We ran HSE06 on the gadolinium lutetium nickel oxide Gd7LuNi8O16 in P-1 and found that its computed energy band gap is 2.65 eV.
When TmNiSb (F-43m) is measured, the band gap is 0.26 eV (polycrystal, 97% dense, Arrhenius fit of the intrinsic resistivity above 750 K). When half-Heusler TmNiSb is calculated with HSE06 (remark: 4f levels left out), the computed energy band gap is 0.41 eV.
We ran HSEsol on Mg18Zn17SnSe18S18 in P3m1 and found that its computed energy band gap is 1.65 eV.
We ran r2SCAN on intermetallic CaAu2Ga in Pnma and found that its computed energy band gap is 0.00 eV.
We ran HSE06 on InSbTe3 in R3m and found that its computed energy band gap is 0.31 eV.
When Cs4Sc3GaP8S28 in C2 is calculated with HSEsol, the computed energy band gap is 3.22 eV.
When HgBeTe2 in I-42d is calculated with HSE06, the computed energy band gap is 1.91 eV.
Experiment gives Ni3Ga (Cu3Au type, Pm-3m) a band gap of 0 eV (a metal, no gap). We ran r2SCAN on intermetallic Ni3Ga in P6_3/mmc and found that its computed energy band gap is 0.00 eV.
We ran r2SCAN on Ta3VCr7Al in P3m1 and found that its computed energy band gap is 0.00 eV.
When Li2ZnSnS4 (Pc) is measured, the band gap is 2.87 eV (powder, diffuse reflectance). When the lithium zinc tin sulfide Li2ZnSnS4 in I-4 is calculated with HSE06, the computed energy band gap is 3.33 eV.
When the beryllium iron oxide Be31FeO32 in Fmm2 is calculated with HSE06, the computed energy band gap is 4.24 eV.
When Ag16Cd8PtSi7O32 in P1 is calculated with HSE06, the computed energy band gap is 1.36 eV.
We ran HSE06 on the gadolinium molybdenum oxide GdMoO5 in P2_1/c and found that its computed energy band gap is 3.76 eV.
When Pr17Dy6InO36 in P1 is calculated with GW (G0W0@r2SCAN) (remark: 4f levels left out), the computed energy band gap is 5.42 eV.
Measurements on Ga2Te5 (I4/m) find a smallest direct gap of 1.36 eV (film, optical absorption corrected for scattering). When Ga2Te5 (digallium pentatelluride) in I4/m is calculated with HSEsol, the computed energy band gap is 1.45 eV.
When La5AlSi2O13 in Pm is calculated with HSE06, the computed energy band gap is 6.11 eV.